crystal & symmetry & case & lab value & functional & remark & result \\
\hline
BiSbSe$_2$ & P3m1 & lattice fixed to that of BiSbTe$_2$ & - & PBE+D3 & - & calculated band gap 0.00 eV \\
Rb$_3$NbTe$_4$ & I-42m & - & - & MACE-MPA-0+D3(BJ) (machine-learned potential) & - & volume per atom 52.6 Å³ per atom \\
CrSi2-type TaGe$_2$ & - & biaxially strained by +2.25% in the (0001) plane, cell otherwise fixed & unstrained TaGe2 (C40, P6222): band gap 0 eV (a metal, no gap) & PBEsol & - & calculated band gap 0.00 eV \\
Sn5GeSi4 & Imm2 & - & - & HSE06 & - & calculated lowest direct band-gap energy E$_{dir}$ 1.357 eV \\
2H-SnS$_2$ & P-3m1 & at 4.5 GPa & SnS2 (CdI2 type, berndtite, P-3m1) at ambient pressure: band gap 2.2 eV & HSE06 & - & calculated band gap 1.47 eV \\
SnSiO4 & Pmn21 & +1% biaxial strain in the (001) plane, other dimensions held & - & PBE+D3 & - & calculated lowest direct band-gap energy E$_{dir}$ 1.501 eV \\
Fe$_3$Ge & Pm-3m & - & Fe3Ge (P63/mmc): volume 12.21 Å³/atom (diffraction) & RPBE & - & volume per atom 12.5 Å³ per atom \\
ZnSnCu2O4 & I4mm & - & - & rev-vdW-DF2 & - & ΔH$_f$ -0.91 eV atom⁻¹ \\
BiYO$_2$Te & I4mm & - & - & PBE+D3(BJ) & - & static dielectric constant κ 47.6 \\
MgBrI & P3m1 & +0.8% uniaxial strain along [11-20] & - & PET-MAD-S 1.6+D3(BJ) (machine-learned potential) & - & energy difference ΔE with respect to the unstrained lattice 0.255 meV/atom; uniaxial stress (tension positive) 0.370 GPa \\
GeSi5N8 & I-4 & +3% biaxial strain in the (110) plane & - & GFN1-xTB (tight binding) & - & calculated lowest direct band-gap energy E$_{dir}$ 4.176 eV \\
GaAlN2 & Pm & - & - & PW91 & - & calculated lowest direct band-gap energy E$_{dir}$ 2.783 eV \\
LiAg & P3m1 & uniaxial ε_[11-20] = +3%, ε$_⊥$ = 0 & - & WC & doubtful & energy difference ΔE with respect to the unstrained lattice 2.844 meV/atom \\
RhMg & Pm-3m & lattice fixed to that of RhAl & - & r2SCAN & - & VRH Poisson's ratio 0.310; polycrystalline longitudinal sound velocity 6.407 km/s; isotropic aggregate V$_S$ 3.364 km/s; Debye temperature (elastic) 473.9 K \\
CsCl-type ZnLa & Pm-3m & - & volume 26.37 Å³/atom (diffraction) & rev-vdW-DF2 & - & volume per atom 26.0 Å³ per atom \\
ordered Hg$_{0.5}$Zn$_{0.5}$Se$_{0.25}$Te$_{0.75}$ & Pm & under biaxial strain of -2% in the (001) plane & - & PBE & - & volume per atom 30.5 Å³ per atom \\